Simulation summary

Q: What does vdW-DF2 give for the (001) surface of Hf2TiN3 (Immm) (18.7 Å film)?
A: The computed Eg is 0.00 eV.

Task: estimate the PBE result for a neutral silicon vacancy (site 10 of 13) in rhombohedral GeSi₁₃ (R3m, No. 160) (42-atom cell, Si-rich).
Answer: formation enthalpy 3.47 eV

Task: estimate the PBEsol result for trigonal ordered Ga₀.₇₅Al₀.₂₅As(11-20) (P3m1, No. 156) (8.0 Å film).
Answer: VBM depth below vacuum 5.30 eV

Q: What does PBEsol give for Sb substituting for Ti in dolomite-type BaB2TiO6 (R-3) (1 in 4)?
A: The total spin moment ms of the cell is 0.940 μB and the largest local spin magnetic moment μ_spin is 0.255 μB.

Task: estimate the rev-vdW-DF2 result for a sheet of WMo2S3Se3 (Cm) (2 layers) (remark: doubtful).
Answer: EA 3.75 eV

Task: estimate the SevenNet-l3i5+D3(BJ) (machine-learned potential) result for selenium on the arsenic site (next to 3 Ga and 1 In) in monoclinic In₃Ga₄P₅As₂ (Cm, No. 8) (1 in 4).
Answer: ΔE_sub -0.45 eV

Q: What does PBE+D3(BJ) give for a sheet of rhombohedral nickel(II) telluride (R-3m, No. 166) (3 layers)?
A: The E_vac − EF is 4.50 eV.

Q: What does rev-vdW-DF2 give for a sheet of tetragonal SrBiS₂F (P4/nmm, No. 129) (1 layer)?
A: The computed minimum direct band gap is 0.846 eV.
When SrBiS2F (P4/nmm) is measured, the optical gap is 1.07 eV (at an unstated temperature, by optical absorption, on a powder).

Task: estimate the PBEsol result for tantalum on the molybdenum site (next to 6 Mo and 2 Ti) in orthorhombic Ti₂Mo₅ (Fmmm, No. 69) (10% Ta).
Answer: density of states within about 0.4 eV of the Fermi energy 0.898 states/eV per atom

Q: What does PET-OMat-S (machine-learned potential) give for a neutral Zn vacancy (site 2 of 2) in MgCd3Zn2Te6 (P3m1) (36-atom cell, from the pure elements)?
A: The formation enthalpy is 2.12 eV.

Q: What does PBEsol give for CsCl-type nickel monoaluminide(110) (10.1 Å film)?
A: The mean NN distance is 2.441 Å, the slab thickness between the outermost nuclei is 8.245 Å and the closest atom–atom distance is 2.393 Å.

Task: estimate the PBEsol result for orthorhombic HgZn₂S₂Se(100) (Imm2, No. 44) (7.9 Å film).
Answer: VBM depth below vacuum 5.75 eV